DFT results

crystal; space group; system; functional; computed band gap [eV]; experiment
Al16 Co7 Hf6; Fm-3m; no spin; r²SCAN; 0.00; -
Bi7O5F11; C2; -; HSE06; 5.31; band gap 4.05 eV (UV-vis diffuse reflectance)